Calculated properties

Within WC, SrAgPO4 (Cmcm) is found to have a ΔE_f of -2.26 eV per atom.
Within HSE06, rhombohedral WRu3Si4 (R3, No. 146) (+0.75% shear strain between [11-20] and [1-100]) is found to have a calculated bandgap of 0.00 eV.
tetragonal MgAg2GeSe4 (I-4, No. 82) (+1.6% uniaxial strain along [100], other dimensions held) was studied in B1WC, where its calculated bandgap equals 1.48 eV.
Within PBEsol, tetragonal AgGaSnO4 (I-4, No. 82) (remark: doubtful) is found to have an ε_s of 10.2.
trigonal Sc3As2S (P-3m1, No. 164) was studied in MS0, where its ΔE_f equals -1.66 eV per atom.
monoclinic InAlSe3 (Cc, No. 9) was studied in r²SCAN+SOC (remark: doubtful), where its direction-averaged hole mass m_h (harmonic mean) equals 1.939 m_0.
rhombohedral B2PSb (R3m, No. 160) was studied in r2SCAN (remark: without LO-TO splitting), where its highest Γ-point phonon frequency equals 763 cm⁻¹.
rhombohedral BaAuZnIn (R3m, No. 160) was studied in PET-OMAD-S (machine-learned potential), where its B_0 equals 45 GPa.
Within r2SCAN, In2Al2Sb3As (R3m) is found to have a cell volume per atom of 30.5 Å³ per atom.
Pb5Se4Te (Immm) was studied in PBEsol (remark: without LO-TO splitting), where its highest Γ-point phonon frequency equals 141 cm⁻¹.
Within BEEF-vdW, orthorhombic ScGaTe3 (Cmc21, No. 36) is found to have a ΔE_f of -0.77 eV per atom.
TiMoGe2 (Imm2) was studied in PBEsol, where its electronic density of states near the Fermi level (within about 0.2 eV) equals 0.692 states/eV per atom, its average electron speed at the Fermi level equals 3.910 10⁵ m/s, its Voigt–Reuss–Hill shear modulus equals 58.04 GPa, its Young's modulus E in the Hill approximation equals 155.9 GPa, its orientationally averaged unscreened plasma frequency equals 4.866 eV and its mean ρ_0 × λ over crystal directions equals 10.56 10⁻¹⁶ Ω m².
Within PET-OMat-S (machine-learned potential), tetragonal Ti8Fe3Ni (P422, No. 89) is found to have a minimum optical phonon frequency ω_min at the Γ point (imaginary modes negative) of 101.7 cm⁻¹.
Within LDA, GeSe2 (P63mc) (-4.5% biaxial strain in the (0001) plane) is found to have a cell volume per atom of 20.6 Å³ per atom.
hexagonal TiAs (P63/mmc, No. 194) (at 7.5 GPa) was studied in PET-MAD-S 1.6 (machine-learned potential), where its cell volume per atom equals 16.3 Å³ per atom.
tetragonal ordered In0.75Al0.25P (I-42m, No. 121) was studied in r²SCAN+D4, where its orientationally averaged electronic relative permittivity ε_r,∞ equals 8.874 and its isotropically averaged refractive index n(λ → ∞) equals 2.979.
orthorhombic ordered Si0.25Ge0.75 (Imm2, No. 44) was studied in GFN1-xTB (tight binding), where its cell volume per atom equals 23.7 Å³ per atom.
Within MEAM (force field), monoclinic CoPt3 (C2/m, No. 12) (+1.2% biaxial strain in the (001) plane) (remark: without LO-TO splitting) is found to have a highest Γ-point phonon frequency of 196 cm⁻¹.
monoclinic VPtSSe3 (Pm, No. 6) was studied in r2SCAN, where its magnetization M equals 0.17 μ_B/atom.
CdSnBiSb (Cm) was studied in PET-OMAD-S (machine-learned potential), where its highest zone-center phonon frequency of the computed cell equals 168.0 cm⁻¹.
Within rVV10, tetragonal Sc2PN (P4/mmm, No. 123) is found to have a calculated bandgap of 0.00 eV.
Within MS-PBEl, cubic Nb3Au (Pm-3n, No. 223) is found to have a ΔE_f of -0.19 eV per atom.
In7P2As4Sb (R3m) was studied in PBEsol, where its B_0 equals 56 GPa.
Within r2SCAN, SrZnO2 (R-3m) is found to have a cell volume per atom of 13.0 Å³ per atom. Experiment gives SrZnO2 (Pnma) a volume of 13.90 Å³/atom (diffraction).